GGA-PBEsol gives Ag1 Bi1 Sr1 (space group F4̄3m) a V/N of 29 A^3/atom. When Ag1 Bi1 Sr1 (P63/mmc) is measured, the volume is 29.10 Å³/atom (diffraction).

SOGGA predicts that Cu1 Hf2 La1 N4 (space group Cmcm) has a V/N of 12 A^3/atom.

GGA-PBEsol gives Al4N2PAs (space group P3m1) a V/N of 15 A^3/atom.

EAM (force field) gives Ag1 Pt5 (space group P4/mmm) a V/N of 15 A^3/atom.

PET-OMat-S (machine-learned potential) gives ordered Cs₀.₇₅Rb₀.₂₅GdSe₂ (space group R3̄m) a V/N of 33 A^3/atom.

GGA-PBEsol predicts that Mg2Sc3Cu (space group P4/mmm) has a V/N of 21 A^3/atom.

MACE-MPA-0 (machine-learned potential) predicts that Pt1 Sb1 Se1 (space group Pmn2₁) has a V/N of 23 A^3/atom.

HSE predicts that Mn1 Mo1 V2 (space group Pmma) has a V/N of 13 A^3/atom.